Calculated properties

La2PdNiBi2 (space group P-6m2)
functional: PET-OMat-S (machine-learned potential)
remark: without LO-TO splitting
ω_max(Γ): 170 cm-1

Ni3Ag2Ga (space group Cmmm)
functional: PET-OMat-S (machine-learned potential)
remark: without LO-TO splitting
ω_max(Γ): 264 cm-1

Ca₃Fe₂PbO₉ (space group P3̄m1, #164)
functional: PET-OMat-S (machine-learned potential)
remark: without LO-TO splitting
ω_max(Γ): 683 cm-1

C₆H₁₃ClN₂ (space group Cmc2₁, #36), at p = 2 GPa
functional: HSE06+D3(BJ)
remark: without LO-TO splitting
ω_max(Γ): 3216 cm-1

BaZrAs₂ (space group P6₃/mmc, #194)
functional: SevenNet-l3i5 (machine-learned potential)
remark: without LO-TO splitting
ω_max(Γ): 192 cm-1

Ag₂SnP₂ (space group P3̄m1, #164)
functional: PET-MAD-S 1.6 (machine-learned potential)
remark: without LO-TO splitting
ω_max(Γ): 236 cm-1

Ti₆Ga₂Se (space group Fm3̄m, #225)
functional: DFT-HSE06
remark: without LO-TO splitting
ω_max(Γ): 403 cm-1

Sr₂PdCd (space group P4/mmm, #123)
functional: vdW-DF2
remark: without LO-TO splitting
ω_max(Γ): 130 cm-1

C10H6Tl2F4N4 (space group C2/m), at 1 GPa
functional: r2SCAN+D3(BJ)
remark: without LO-TO splitting
ω_max(Γ): 3303 cm-1

Ga₃Al₄P₆As (space group R3m, #160)
functional: MACE-MPA-0 (machine-learned potential)
remark: without LO-TO splitting
ω_max(Γ): 437 cm-1

Cs2AgBiBr6 (space group Fm-3m)
functional: DFT-PBEsol
remark: without LO-TO splitting
ω_max(Γ): 175 cm-1
observed: highest zone-centre phonon = 177 cm⁻¹ (by Raman spectroscopy, on a single crystal)

LaYScAlO₆ (space group R3, #146), (0001) in-plane biaxial strain of -0.8%
functional: DFT-PBEsol
remark: without LO-TO splitting
ω_max(Γ): 725 cm-1